DFT results

1. 4H hexagonal silver, initial space group P63/mmc: SCC-DFTB (tight binding) volume 19.3 Å³ per atom; vs expt.: volume = 18.04 Å³/atom (diffraction)
2. Co3NiSi8 (R-3m): PBE+D2 density of states within about 0.4 eV of the Fermi level 0.264 states/eV per atom
3. MnNi2Zn (Pmmm), +4.5% shear, axes [010] and [100]: PBE+rVV10L magnetic moment 1.08 μB per atom
4. TaS2 (tantalum disulfide), two-dimensional crystal, in-plane strain: +3%, biaxial: GGA-PBEsol density of states within about 0.2 eV of the Fermi level 0.564 states/eV per atom, energy relative to the unstrained cell 20.32 meV/atom, mean in-plane stress, positive in tension 3.288 N/m
5. famatinite-type Ga0.75Al0.25As, uniaxial strain ∥ [100]: +3%, transverse dimensions constant: SCAN electron effective mass 0.05 electron masses
6. Pt4In5Ga3 (P-43m): MACE-MPA-0 (machine-learned potential) volume 21.2 Å³ per atom
7. NiFe7N2 (P4/mmm): GGA-PBE density of states within about 0.2 eV of the Fermi level 0.921 states/eV per atom, spin polarisation near the Fermi level -51.78 %, largest spin moment on one atom 2.964 μB
8. D023 ZrAl3 (I4/mmm), at 5 GPa: GGA-PBEsol computed band gap 0.00 eV; vs expt.: ZrAl3 (tetragonal, I4/mmm) at ambient pressure: band gap = 0 eV (a metal, no gap)